DFT results

Within OFR2, sodium iodide (Fm-3m, No. 225) (remark: without LO-TO splitting) is found to have a highest-frequency Γ mode without LO–TO splitting of 120 1/cm. Experimentally, NaI (Fm-3m) has a highest zone-centre phonon of 115 cm⁻¹ (film, far-infrared transmission). Within HSE06+D3, half-Heusler HfPdSn (F-43m, No. 216) is found to have a lattice parameter along the a axis of 6.234 Å. In the lab, HfPdSn (F-43m) shows a = 6.299 Å (diffraction). CsCl-type YAu was studied in revPBE+D3, where its lattice parameter along the a axis equals 3.543 Å. As measured, it has a = 3.559 Å (CsCl type, 298 K). Within PBE0, AgI (F-43m) is found to have a calculated smallest direct gap of 3.17 eV. As measured, it has a band gap of 2.8 eV (zincblende). Within HSE06+D3, LaNiO2 (P4/mmm) is found to have a cell volume per atom of 12.7 Å^3/atom. the hafnium germanide Hf3Ge2 (P4/mbm, No. 127) was studied in MACE-MPA-0 (a learned potential that was trained on PBE), at its own relaxed structure and not DFT's, where its formation enthalpy equals -0.71 eV/atom. Within LDA, titanium dibromide (P-3m1, No. 164) is found to have a total magnetic moment per atom of 0.02 μ_B/atom. Within LC-ωPBE, the zinc indium sulfide Zn2In2S5 (R3m, No. 160) (at the r2SCAN+rVV10 geometry) is found to have a calculated smallest direct gap of 5.32 eV. In the lab, it shows a band gap of 2.5 eV (IIIa, 300 K, direct, E perpendicular to c, reflection). intermetallic GdPt2 (Fd-3m, No. 227) was studied in RPBE, where its lattice parameter along the a axis equals 7.782 Å. In experiments on it, a = 7.577 Å (C15 Cu2Mg type). rock salt niobium carbide (Fm-3m, No. 225) was studied in HSEsol, where its formation enthalpy equals -0.71 eV/atom. As measured, NbC (Fm-3m) has a formation enthalpy of -33 kcal/mol (NaCl type, 298 K). Within G₀W₀@r²SCAN, plus r²SCAN's shift by spin-orbit coupling, beta-SrCN2 (R-3m) (on the r2SCAN structure) is found to have a calculated smallest direct gap of 6.48 eV. Within r²SCAN0, aluminum tungstate (Pbcn, No. 60) is found to have a maximum phonon frequency at Γ with the non-analytical term correction of 1102 1/cm. Cd4As2Br3 (Pa-3) was studied in BEEF-vdW, where its cell volume per atom equals 31.0 Å^3/atom. When it is measured, the volume is 27.95 Å³/atom (150 K, diffraction). Within revPBE, intermetallic CeRh3 (Pm-3m, No. 221) is found to have a formation enthalpy of -0.62 eV/atom. Within r²SCAN0, K2EuSiSe5 (P21/c, No. 14) is found to have a formation enthalpy of -1.34 eV/atom. Within r²SCAN+D4, rhombohedral lanthanum aluminate (R-3c, No. 167) is found to have a lattice parameter along the a axis of 5.355 Å and a unit-cell edge length c of 13.079 Å. Measurements on it find a = 3.78 Å (perovskite). Within BLYP, fluorite TbO2 (Fm-3m) (4f electrons in the valence) is found to have a cell volume per atom of 13.0 Å^3/atom. Experiment gives it a volume of 11.81 Å³/atom (diffraction). Within rVV10, the chromium germanide Cr5Ge3 (I4/mcm, No. 140) is found to have a formation enthalpy of 0.11 eV/atom. Within evGW0, antifluorite potassium selenide (Fm-3m, No. 225) (at the r2SCAN+rVV10 geometry) is found to have a calculated band gap Eg of 4.37 eV. cobalt phosphorus trisulfide (C2/m, No. 12) was studied in revPBE (remark: it relaxed far from the starting structure; in its own antiferromagnetic order), where its total magnetic moment per atom equals 0.00 μ_B/atom. 2-MnP4 (P-1) was studied in rVV10, where its total magnetic moment per atom equals 0.00 μ_B/atom. Within revPBE, B2 HfRu (Pm-3m, No. 221) is found to have a formation enthalpy of -0.77 eV/atom. In the lab, it shows a formation enthalpy of -184 kJ/mol (by calorimetry). tetragonal lithium lutetium fluoride was studied in optB86b-vdW, where its lattice parameter along the a axis equals 5.141 Å and its unit-cell edge length c equals 10.574 Å. In the lab, LiLuF4 (I41/a) shows a = 5.132, c = 10.59 Å (scheelite type). monazite neodymium phosphate was studied in PBE0, where its lattice parameter along the a axis equals 6.408 Å, its cell length b equals 6.987 Å, its unit-cell edge length c equals 8.139 Å and its lattice parameter β equals 125.93 °. Experimentally, NdPO4 (P21/c) has b = 6.956 Å (powder X-ray diffraction, on the paper's own axes). K2Te (Fm-3m) was studied in HSE06+D3, where its formation enthalpy equals -1.15 eV/atom. Within vdW-DF3-opt2, full-Heusler LiPd2Ge is found to have a lattice parameter along the a axis of 6.033 Å. Measurements on it find a = 6.008 Å (Heusler L21, 300 K, powder XRD). Within r²SCAN+D4, tetrapotassium hexaniobate (Pna21, No. 33) (remark: the highest polar mode's) is found to have a TO phonon wavenumber at the Brillouin zone centre of 923 1/cm. rock salt manganese(II) oxide was studied in rVV10, where its spin magnetic moment of Mn equals 4.03 μB. In experiments on it, the ordered moment is 4.58 μB (for Mn). Within BEEF-vdW, titanite-type CaSi2O5 is found to have a lattice parameter along the a axis of 6.437 Å, a cell length b of 8.477 Å, a unit-cell edge length c of 6.621 Å and a lattice parameter β of 113.44 °. When CaSi2O5 (C2/c) is measured, a = 6.342 Å (single crystal, single-crystal X-ray diffraction at room pressure, on the paper's own axes). Within BEEF-vdW, δ-yttrium dihydride (Fm-3m, No. 225) is found to have a cell volume per atom of 11.8 Å^3/atom. In experiments on it, the volume is 12.02 Å³/atom (diffraction). Within SCAN, C15 HfMo2 is found to have a lattice parameter along the a axis of 7.510 Å. In experiments on it, a = 7.555 Å (η, MgCu2 type). Within r²SCANh, orthorhombic SrPbO3 (Pnma) is found to have a calculated smallest direct gap of 1.47 eV. Measurements on SrPbO3 (Pnma) find a band gap of 1.76 eV (optical).